Crystal	Space group	System	Theory	Remark	Result	measured
cubic Cs2RbWF6	Fm-3m, cubic	-	r2SCAN	-	V/N 20.7 Å³ per atom	-
orthorhombic Cd4ZnS2Se3	Imm2, orthorhombic	-	PET-OMat-S (machine-learned potential)	-	compression modulus 49 GPa	-
tetragonal Ga2AlP2Sb	I-4m2, tetragonal	-	PET-OMAD-S (machine-learned potential)	-	E_f -0.31 eV atom⁻¹	-
rhombohedral Ta2CSe2	R-3m, rhombohedral	-	HSE03	-	D(E) averaged from about 0.2 eV below to about 0.2 eV above E_F 0.198 states/eV per atom	-
Ir3Se8	R-3	-	PBEsol	-	V/N 19.2 Å³ per atom	-
cubic Sc3Si	Pm-3m, cubic	-	mBEEF	-	theoretical electronic band gap 0.00 eV	-
rhombohedral Ca2MgN6C6O6	R-3, rhombohedral	-	HSE06	-	E_f -1.21 eV atom⁻¹	-
orthorhombic Sc2Si3	Imm2, orthorhombic	-	HSE06	-	D(E) averaged from about 0.2 eV below to about 0.2 eV above E_F 0.285 states/eV per atom	-
tetragonal CaMg2Hg2	I4/mmm, tetragonal	at the lattice parameters of CaMg2Au2	r2SCAN	-	nearest-neighbor distance averaged over all atoms 2.841 Å; average distance from the Hg site to its 5 nearest neighbors 2.735 Å	-
monoclinic Sn3STe2	Cm, monoclinic	-	PBEsol	-	V/N 28.4 Å³ per atom	-
tetragonal NaMg2AlS4	I-42m, tetragonal	-2.4% (100) biaxial strain	PBEsol	-	static relative permittivity 6.9	-
MgPb2SSe2	Cmc21	-	r2SCAN	-	ε_∞ (isotropic average) 10.10; static refractive index n(0) averaged over directions 3.178	-
Zr2Ta2CoIrSi4	C222	-	r2SCAN	-	D(E) averaged from about 0.4 eV below to about 0.4 eV above E_F 0.701 states/eV per atom; spin polarization P close to the Fermi level -1.49 %; largest on-site spin moment 1.435 μ_B	-
Cu2Co	P-3m1	-	PBEsol+SOC	-	magnetic moment 0.48 μB/atom	-
tetragonal SrLa2Te2F4	I4/mmm, tetragonal	-	DD-RSH-CAM	-	theoretical electronic band gap 1.80 eV	-
trigonal Pd2AuGaSn	P3m1, trigonal	-	r2SCAN	-	ρ × λ parallel to the c axis 17.93 10⁻¹⁶ Ω m²	-
monoclinic TlAlCl2F4	C2/m, monoclinic	at the lattice parameters of TlGaCl2F4	PBEsol	without LO-TO splitting	highest phonon wavenumber at q = 0 (without LO–TO splitting) 618 cm⁻¹	-
monoclinic lithium hydrogen selenide	Cc, monoclinic	uniaxial [001] strain of +1.6%, laterally clamped	MN15	-	theoretical minimum direct band gap 4.979 eV; uniaxial stress (tension positive) 0.475 GPa	-
Cs2PtCl2Br2	Pmm2	-	PBEsol	doubtful	electron effective mass 0.96 m_0	-
tetragonal La2NiZnB	P4/mmm, tetragonal	-	r2SCAN	-	lattice constant a 5.451 Å; lattice constant c 3.777 Å; volumetric mass density 6.106 g/cm^3; nearest-neighbor distance averaged over all atoms 2.509 Å; mean B–neighbor distance (2 nearest neighbors) 1.889 Å	-
orthorhombic Cs4Cu3Ag	Pmm2, orthorhombic	+2% biaxial strain in (001), no Poisson relaxation	r2SCAN	-	energy difference ΔE with respect to the unstrained lattice 2.858 meV atom⁻¹; avg. in-plane stress (+ = tension) 0.563 GPa	-
orthorhombic BaMg2O3	Immm, orthorhombic	pressure: 8 GPa	LDA	-	theoretical minimum direct band gap 3.521 eV	-
tetragonal Ge3Si2C	I-4m2, tetragonal	+0.5% (001) biaxial strain	PET-MAD-S 1.6 (machine-learned potential)	-	energy difference ΔE with respect to the unstrained lattice 0.474 meV atom⁻¹; avg. in-plane stress (+ = tension) 0.839 GPa	-
rhombohedral Ca2CdTeO6	R3, rhombohedral	-	DD-PBE0	-	theoretical minimum direct band gap 4.703 eV	Ca2CdTeO6 (P21/c): band gap 3.9 eV (powder, diffuse reflectance)
orthorhombic NbWAsP	Imm2, orthorhombic	-	PBEsol	-	D(E) averaged from about 0.2 eV below to about 0.2 eV above E_F 0.416 states/eV per atom; mean Fermi speed 4.712 10⁵ m/s; G_VRH 114.3 GPa; modulus of elasticity (Hill average) 290.7 GPa; ħω_p (directional average) 4.222 eV; mean ρ_0 × λ over crystal directions 14.88 10⁻¹⁶ Ω m²	-
tetragonal BaMnCoP2	I-4m2, tetragonal	-	PBEsol+SOC	-	D(E) averaged from about 0.4 eV below to about 0.4 eV above E_F 0.633 states/eV per atom	-
tetragonal TiRh2Al	P4/mmm, tetragonal	-	HSEsol	-	softest optical mode frequency at q = 0 (negative if unstable) 141.4 cm⁻¹	-
trigonal KTlO2	P-3m1, trigonal	at the lattice parameters of KInO2	DD-r²SCANH	-	theoretical electronic band gap 3.09 eV	-
tetragonal RuNiZn2	P4/mmm, tetragonal	-	vdW-DF	-	D(E) averaged from about 0.2 eV below to about 0.2 eV above E_F 1.040 states/eV per atom; mean Fermi speed 2.901 10⁵ m/s	-
tetragonal MgZn3Te4	P-4m2, tetragonal	-	GW (G0W0 from r²SCAN)	-	theoretical minimum direct band gap 2.646 eV	MgZn3Te4 (alloy, F-43m): band gap 2.4 eV (UV-vis-NIR transmittance)
monoclinic Mg2ScPd2	C2/m, monoclinic	-	PET-OMAD-S (machine-learned potential)	-	G_VRH 18.99 GPa; modulus of elasticity (Hill average) 53.14 GPa; Poisson's ratio (Voigt–Reuss–Hill average) 0.399; longitudinal acoustic velocity (polycrystalline average) 4.390 km/s; transverse acoustic velocity v_T in polycrystalline form 1.798 km/s; θ_D from elastic constants 234.2 K	-
orthorhombic ZnCd2S2Se	Imm2, orthorhombic	-	PBEsol	doubtful	static relative permittivity 10.2	-